DFT results

Task: estimate the DFT-PBE result for a (001)-oriented surface of rocksalt potassium fluoride (13.6 Å thick film).
Answer: calculated bandgap 5.17 eV
Experiment gives bulk KF (Fm-3m) a band gap of 10.5 eV.

Task: estimate the DFT-PBEsol result for ordered Al<sub>0.5</sub>Sc<sub>0.25</sub>Ga<sub>0.25</sub>N (Cm).
Answer: calculated bandgap 1.93 eV

Q: What does HSE06@PBE give for a (110) slab of indium arsenide (around 9 Å in thickness)?
A: The calculated bandgap is 1.37 eV.

Q: What does HSE06@PBE give for a (0001)-oriented surface of alpha-gallium oxide (9.0 Å thick film)?
A: The calculated bandgap is 4.54 eV.
Measurements on bulk Ga2O3 (α, corundum, R-3c) find a band gap of 5.1 eV.

Q: What does hybrid DFT (HSE06) give for ordered Sn<sub>0.5</sub>Si<sub>0.5</sub> (P6<sub>3</sub>mc)?
A: The calculated bandgap is 0.64 eV.

Q: What does DFT-PBE give for the (100) surface of AgCu2AuSn2 (I4mm) (6.3 Å film)?
A: The calculated bandgap is 0.00 eV.

Q: What does DFT-PBE give for MgZnAl4S8 (F-43m)?
A: The calculated bandgap is 2.51 eV.

Q: What does HSE06@PBE give for a two-dimensional structure of ordered WTe<sub>1.5</sub>S<sub>0.5</sub> (Cm) (1 layer thick)?
A: The calculated bandgap is 1.50 eV.

Task: estimate the rev-vdW-DF2 result for orthorhombic thallium iodide.
Answer: calculated bandgap 1.98 eV
When it is measured, the band gap is 2.79 eV.

Q: What does GLLB-SC give for a sheet of MoSTe (P-3m1) (4 layers)?
A: The calculated bandgap is 0.25 eV.

Q: What does DFT-PBE give for a (110)-oriented surface of Au<sub>4</sub>Cr (I4/m) (13.8 Å thick film)?
A: The calculated bandgap is 0.00 eV.

Task: estimate the GLLB-SC result for a (110)-oriented surface of zincblende gallium arsenide (F-43m) (18.3 Å thick film).
Answer: calculated bandgap 1.20 eV
When bulk GaAs (sphalerite, F-43m) is measured, the band gap is 1.43 eV (at Γ).

Q: What does HSE06@PBE give for a (100)-oriented surface of AlLaCaO<sub>4</sub> (I4mm) (7.4 Å thick film)?
A: The calculated bandgap is 4.54 eV.

Q: What does HSE06@PBE give for Mg3SSe2 (P-3m1)?
A: The calculated bandgap is 2.83 eV.

Q: What does PBEsol+D3(BJ) give for a two-dimensional structure of ordered SnS<sub>1.5</sub>Se<sub>0.5</sub> (C2/m) (layer count 2)?
A: The calculated bandgap is 1.08 eV.

Q: What does DFT-PBE give for a (110)-oriented surface of ordered Mg<sub>0.5</sub>Zn<sub>0.5</sub>O (P4/mmm) (6.4 Å thick film)?
A: The calculated bandgap is 1.24 eV.
Experiment gives Mg0.5Zn0.5O (alloy, P63mc) a band gap of 4.5 eV (film).

Q: What does HSE06@PBE give for ordered Na<sub>0.5</sub>Li<sub>0.5</sub>AlO<sub>2</sub> (C222<sub>1</sub>)?
A: The calculated bandgap is 5.82 eV.

Task: estimate the hybrid DFT (HSE06) result for a (11-20)-oriented surface of Al<sub>2</sub>NP (R3m) (8.6 Å thick film).
Answer: calculated bandgap 1.43 eV

Q: What does hybrid DFT (HSE06) give for Sc2YInO6 (R3)?
A: The calculated bandgap is 5.47 eV.

Task: estimate the HSE06@PBE result for a two-dimensional structure of ordered Hf<sub>0.5</sub>Zr<sub>0.5</sub>Te<sub>0.75</sub>Se<sub>0.75</sub>S<sub>0.5</sub>.
Answer: calculated bandgap 0.62 eV

Task: estimate the LAK result for Ga2AlSbAs2 (Imm2).
Answer: calculated bandgap 1.21 eV

Task: estimate the HSE06+D3(BJ)-ATM result for a (100)-oriented surface of ordered Sn<sub>0.5</sub>Si<sub>0.5</sub>O<sub>2</sub> (P-42<sub>1</sub>m) (4.5 Å thick film).
Answer: calculated bandgap 4.35 eV

Q: What does DFT (LDA) give for a (100)-oriented surface of Co<sub>2</sub>Sb (P4/nmm) (7.4 Å thick film)?
A: The calculated bandgap is 0.00 eV.

Q: What does PBE0@PBE give for a (10-10)-oriented surface of 2H-zinc sulfide (13.1 Å thick film)?
A: The calculated bandgap is 4.23 eV.
Experiment gives bulk ZnS (2H, P63mc) a band gap of 3.91 eV (2 K, gap at Gamma).

Q: What does HSEsol give for a sheet of BiSbSe3 (R3m) (2 layers)?
A: The calculated bandgap is 0.78 eV.

Task: estimate the rev-vdW-DF2 result for a two-dimensional structure of MoSn<sub>2</sub>Ti<sub>2</sub>Se<sub>10</sub> (C2) (layer count 2) (remark: doubtful: the cells may differ in a second way, such as a distortion that only some of them made, so their differences needn't come from the stated change).
Answer: calculated bandgap 0.00 eV

Q: What does DFT (LDA) give for the (11-20) surface of NbP (P-6m2) (10.0 Å film)?
A: The calculated bandgap is 0.00 eV.
Measurements on bulk NbP (I41md) find a band gap of 0 eV (a metal, no gap).

Task: estimate the DFT-PBEsol result for antipolar orthorhombic hafnium oxide.
Answer: calculated bandgap 4.00 eV
As measured, HfO2 (phase not stated) has a band gap of 5.8 eV.

Task: estimate the rev-vdW-DF2 result for a (111) slab of Ir<sub>3</sub>Sc (ca. 9 Å thick, outermost scandium exchanged for lanthanum).
Answer: calculated bandgap 0.00 eV

Q: What does hybrid DFT (HSE06) give for a (001)-oriented surface of aluminum phosphate (P2<sub>1</sub>) (9.0 Å thick film)?
A: The calculated bandgap is 5.38 eV.
In the lab, bulk AlPO4 (phase not stated) shows an optical gap of 8.1 eV.

Task: estimate the r2SCAN+SOC result for the (001) surface of rock-salt TlBr (Fm-3m) (16.9 Å film).
Answer: calculated bandgap 2.50 eV
Experiment gives bulk TlBr (CsCl type, Pm-3m) a band gap of 2.68 eV.

Task: estimate the DFT-PBE result for a (110)-oriented surface of Ag<sub>2</sub>AuTi (P4/mmm) (7.1 Å thick film).
Answer: calculated bandgap 0.00 eV